Simulation summary

| Crystal | Symmetry | System | Method | Volume [Å³/atom] | experimental value |
|---|---|---|---|---|---|
| cubic BaZrO3 | - | at 5 GPa | PBEsol | 14.2 | BaZrO3 (Pm-3m) at ambient pressure: volume 14.73 Å³/atom (diffraction) |
| InGa5N6 | Cm | -1% biaxial strain in the (001) plane | PBEsol | 11.9 | - |
| PbTiO3 | Amm2 | - | rev-vdW-DF2 | 12.5 | PbTiO3 (P4mm): volume 12.66 Å³/atom (90 K, diffraction) |
| Na2Ag2SeTe | P4mm | - | PET-OMat-S (machine-learned potential) | 24.3 | - |
| In4Te2SeS | P3m1 | +4.5% biaxial strain in the (0001) plane | PET-MAD-S 1.6+D3(BJ) (machine-learned potential) | 33.3 | - |
| 2H-WSe2 | - | at 1.5 GPa | PBE+D3(BJ) | 19.4 | WSe2 (P63/mmc) at ambient pressure: volume 20.26 Å³/atom (diffraction) |
| YScSi2O7 | C2 | +1% biaxial strain in the (001) plane | CHGNet 0.3.0 (machine-learned potential) | 12.6 | - |
| Zr7Co6 | R-3m | - | PBEsol | 15.6 | - |
| Nb3CN2 | P-3m1 | +2.4% biaxial strain in the (0001) plane | PBEsol | 10.9 | - |
| K3W4N12 | Im-3m | at 8 GPa | r2SCAN | 12.9 | - |
| Co2PtCu4 | R3m | -1.2% biaxial strain in the (0001) plane | PBEsol | 11.7 | - |
| Al3NAs2 | I-4m2 | - | PBE | 18.2 | - |
| ScVH2 | Pmmm | - | PET-OMat-S (machine-learned potential) | 10.4 | - |
| SnReS4 | P-6m2 | - | LDA | 18.9 | - |
| HfSnO4 | P21/m | - | PET-OMat-S (machine-learned potential) | 12.0 | - |
| NaAgGeS3 | P21 | - | PBE+D3(BJ) | 23.7 | - |
| pyrite-type ZnSe2 | Pa-3 | -3% uniaxial strain along [110] | PET-OMat-S (machine-learned potential) | 21.4 | - |
| SmB5P | P4mm | +1.2% uniaxial strain along [001] | PBE | 11.7 | - |
| KScHf2O6 | I-42m | - | LAK | 12.8 | - |
| SrIr2 | Fd-3m | -1% biaxial strain in the (001) plane | PBEsol | 18.5 | - |
| cubic Laves phase YFe2 | - | -4.5% biaxial strain in the (111) plane | CHGNet 0.3.0 (machine-learned potential) | 15.4 | - |
| Sr4CuCoN4 | C2/m | +0.5% biaxial strain in the (001) plane | RPBE | 19.3 | - |
| ordered Hf0.5Zr0.5Se2 | P-4m2 | - | PBE | 24.1 | - |
| alpha-cristobalite-like CO2 | - | - | CHGNet 0.3.0 (machine-learned potential) | 7.8 | CO2 (Pa-3): volume 14.82 Å³/atom (150 K, diffraction) |